Simulation summary

- Sc4TiNbIn6 (space group I4/mmm, tetragonal): PET-OMat-S (machine-learned potential) shear modulus (Hill average) 46.00 GPa, Young's modulus (Hill average) 115.9 GPa, elastic constant C11 122.2 GPa, elastic constant C12 63.19 GPa, elastic constant C13 52.98 GPa, elastic constant C33 141.8 GPa
- Ta4V4Al3Sn (space group P2/m, monoclinic): MACE-MPA-0 (machine-learned potential) shear modulus (Hill average) 77.28 GPa, Young's modulus (Hill average) 189.3 GPa, highest zone-centre vibration of the computed cell 440.2 cm⁻¹, energy of mixing from TaVSn and TaVAl in the Imma structure -12.98 meV/atom, Poisson's ratio (Hill average) 0.225, longitudinal speed of sound in a polycrystal 4.783 km/s
- ScTlS2 (space group R-3m, rhombohedral): PET-MAD-S 1.6 (machine-learned potential) shear modulus (Hill average) 29.77 GPa, Young's modulus (Hill average) 73.23 GPa, elastic constant C11 96.35 GPa, elastic constant C12 24.39 GPa, elastic constant C13 25.00 GPa, elastic constant C33 69.81 GPa
- VRhSn (space group F-43m, cubic): PET-OMAD-S (machine-learned potential) shear modulus (Hill average) 47.73 GPa, Young's modulus (Hill average) 129.8 GPa, elastic constant C11 223.7 GPa, elastic constant C12 120.3 GPa, elastic constant C44 45.26 GPa, Poisson's ratio (Hill average) 0.360
- Cd6Hg2Se5Te3 (space group P3m1, trigonal): Stillinger-Weber (force field) shear modulus (Hill average) 22.94 GPa, Young's modulus (Hill average) 59.37 GPa, elastic constant C11 79.01 GPa, elastic constant C12 33.09 GPa, elastic constant C13 30.57 GPa, elastic constant C33 85.68 GPa
- rock-salt strontium oxide (space group Fm-3m, cubic): PBEsol shear modulus (Hill average) 59.71 GPa, Young's modulus (Hill average) 147.9 GPa, elastic constant C11 184.7 GPa, elastic constant C12 48.95 GPa, elastic constant C44 54.81 GPa [measured: shear modulus = 58.7 GPa (300 K, Hill average of single-crystal elastic constants), Young's modulus = 143 GPa (cubic, polycrystal, 293 K), C11 = 160.1 GPa (rock salt, single crystal), C12 = 43.5 GPa (rock salt, single crystal), C44 = 59 GPa (rock salt, single crystal)]
- TlMgScCl6 (space group P312, trigonal): PET-OMat-S (machine-learned potential) shear modulus (Hill average) 7.64 GPa, Young's modulus (Hill average) 20.09 GPa, elastic constant C11 39.27 GPa, elastic constant C12 17.12 GPa, elastic constant C13 12.00 GPa, elastic constant C33 17.86 GPa
- CdMg4S2Te3 (space group Cm): PBEsol shear modulus (Hill average) 14.03 GPa, Young's modulus (Hill average) 38.00 GPa, highest zone-centre vibration of the computed cell 339.9 cm⁻¹, Poisson's ratio (Hill average) 0.355, longitudinal speed of sound in a polycrystal 4.056 km/s, transverse speed of sound in a polycrystal 1.925 km/s
- TiMo2RuN2 (space group Imm2): SevenNet-0 (machine-learned potential) shear modulus (Hill average) 62.06 GPa, Young's modulus (Hill average) 168.8 GPa, Poisson's ratio (Hill average) 0.359, longitudinal speed of sound in a polycrystal 5.774 km/s, transverse speed of sound in a polycrystal 2.704 km/s, elastic Debye temperature 395.6 K
- In3YSb2S6 (space group Cm, monoclinic): MACE-MPA-0 (machine-learned potential) shear modulus (Hill average) 15.90 GPa, Young's modulus (Hill average) 41.10 GPa, Poisson's ratio (Hill average) 0.292, longitudinal speed of sound in a polycrystal 3.448 km/s, transverse speed of sound in a polycrystal 1.868 km/s, elastic Debye temperature 208.4 K
- wurtzite gallium nitride (space group P6_3mc, hexagonal): PBEsol shear modulus (Hill average) 108.2 GPa, Young's modulus (Hill average) 272.4 GPa, elastic constant C11 346.1 GPa, elastic constant C12 127.3 GPa, elastic constant C13 91.64 GPa [measured: shear modulus = 120 GPa (isotropic average), Young's modulus = 294 GPa, C11 = 390 GPa (wurtzite, single crystal, bulk), C12 = 145 GPa (single crystal, 300 K), C13 = 108 GPa (wurtzite)]
- Mg3AgGa2Al3 (space group P-62m, hexagonal): SevenNet-0 (machine-learned potential) shear modulus (Hill average) 11.57 GPa, Young's modulus (Hill average) 32.64 GPa, elastic constant C11 79.53 GPa, elastic constant C12 50.59 GPa, elastic constant C13 53.37 GPa, elastic constant C33 72.76 GPa